Computed values

With rev-vdW-DF2, we obtain for Ge2BiSb3Te8 (Cm) (at 1 GPa) an atomic volume of 31.2 Å^3/atom.
With DFT (PBEsol), we obtain for BeCdSSe (P3m1, No. 156) a hole effective mass (harmonic mean over directions) of 0.356 mₑ, an arithmetic mean of the Voigt and Reuss shear moduli of 25.70 GPa, an E_VRH of 67.93 GPa, a stiffness matrix element C11 of 85.13 GPa and a stiffness matrix element C12 of 43.80 GPa.
With DFT (LDA), we obtain for PdNi₂Co (Cmmm, No. 65) (lattice parameters set to CoNi₂Cu values) a D(E) averaged from about 0.2 eV below to about 0.2 eV above EF of 1.317 states/eV per atom, an average vF of 2.476 10⁵ m/s, a spin polarisation near the Fermi level of -74.81 % and a max. atomic spin moment ms of 1.734 Bohr magnetons.
Calculations on CSi₂O₆ (C222, No. 21) with DFT (PBE) yield an electron band mass of 0.54 mₑ.
With DFT (PBEsol), we obtain for CoRh (R-3m, No. 166) (biaxially strained by -2% in the (11-20) plane) a D(E) averaged from about 0.2 eV below to about 0.2 eV above EF of 1.268 states/eV per atom, an average vF of 3.532 10⁵ m/s, a spin polarisation near the Fermi level of -13.02 %, a max. atomic spin moment ms of 1.614 Bohr magnetons, an elastic strain energy of 16.70 meV atom⁻¹ and a mean in-plane stress (negative in compression) of -11.07 GPa.
With DFT (r2SCAN), we obtain for TiCuO₂ (R-3m, No. 166) a D(E) averaged from about 0.2 eV below to about 0.2 eV above EF of 0.562 states/eV per atom and an average vF of 2.999 10⁵ m/s.
With DFT (LDA), we obtain for 15R-SiC (R3m) an atomic volume of 10.3 Å^3/atom. Measurements on SiC (P3m1) find a volume of 10.34 Å³/atom (diffraction).
Calculations on Co₃Fe₁₃ (P4/mmm, No. 123) with AM05 yield a net magnetic moment μ of 2.24 Bohr magnetons per atom.